With vdW-DF-cx, we obtain for Sn2Au3Co3 (R-3m) a net magnetic moment of 0.42 μB per atom. With PBE, we obtain for L11 CuNi a volume of 11.3 Å³ per atom. When NaMgF3 (Pnma) is measured, a = 5.503 Å (291 K, X-ray powder diffraction, on the paper's own axes). When unstrained NaMgF3 (neighborite, Pnma) is measured, the density is 3.06 g/cm³ (calculated from lattice constants, X-ray cell). With PBEsol, we obtain for sodium magnesium trifluoride (Pnma) (+1.5% uniaxial strain along [100]) a lattice constant a of 5.577 Å, a lattice constant b of 7.632 Å, a lattice constant c of 5.319 Å, a density of 3.060 g/cm³, a mean distance to the nearest neighbour of 2.045 Å and a shortest distance from Na to its first shell of neighbours of 2.286 Å. Calculations on Fe2Sr3TeO9 (P-3m1) with r2SCAN yield a largest spin moment on one atom of 3.960 μB. In experiments on LaAlO3 (amorphous), the band gap is 5.6 eV. Calculations on lanthanum aluminum oxide (Imma) with r2SCAN yield a calculated band gap of 4.24 eV. With MACE-MPA-0 (machine-learned potential), we obtain for NbAlPb2O6 (P4/mmm) (remark: without LO-TO splitting) a highest zone-center phonon frequency of 655 cm⁻¹. Calculations on Zn2AsF (R3m) (at 15 GPa) with PW91 yield a density of states within about 0.2 eV of the Fermi level of 0.113 states/eV per atom. With PBE, we obtain for NiCo2Mn3 (P-3m1) a calculated band gap of 0.00 eV. In experiments on Fe3O4 (Fd-3m) at ambient pressure, the saturation moment per atom is 0.586 μB (approximate). With WC, we obtain for ferrosoferric oxide (Fd-3m) (at 8 GPa) a net magnetic moment of 0.57 μB per atom. With rev-vdW-DF2, we obtain for Ga2TeSe (P63mc) a bulk modulus of 27 GPa. Experiment gives TiO2 (phase not stated) a band gap of 3.2 eV (bulk). Calculations on titania (P3121) with HSE06 yield a calculated band gap of 5.06 eV. Calculations on chalcopyrite magnesium germanium diarsenide with PBE+D3(BJ) yield a volume of 24.8 Å³ per atom. As measured, unstrained AlN (P63mc) has a volume of 10.43 Å³/atom (diffraction). Calculations on wurtzite AlN (P63mc) (+0.8% biaxial strain in the (10-10) plane) with PBEsol yield a volume of 10.6 Å³ per atom. With MACE-MPA-0 (machine-learned potential), we obtain for SnTiSi2O8 (P3) (P3 order with 25% unlike pairs) a volume of 19.5 Å³ per atom. Calculations on CuAgO4 (Amm2) (at 2.5 GPa) with PBE yield a density of states within about 0.2 eV of the Fermi level of 0.705 states/eV per atom. When FeNi (alloy, Fm-3m) is measured, the ordered moment is 2.6 μB (for Fe, neutron diffuse scattering). With r2SCAN, we obtain for L10 FeNi a density of states within about 0.2 eV of the Fermi level of 0.602 states/eV per atom, a mean Fermi velocity of 5.311 10⁵ m/s, a spin polarisation near the Fermi level of -56.28 % and a largest spin moment on one atom of 2.910 μB.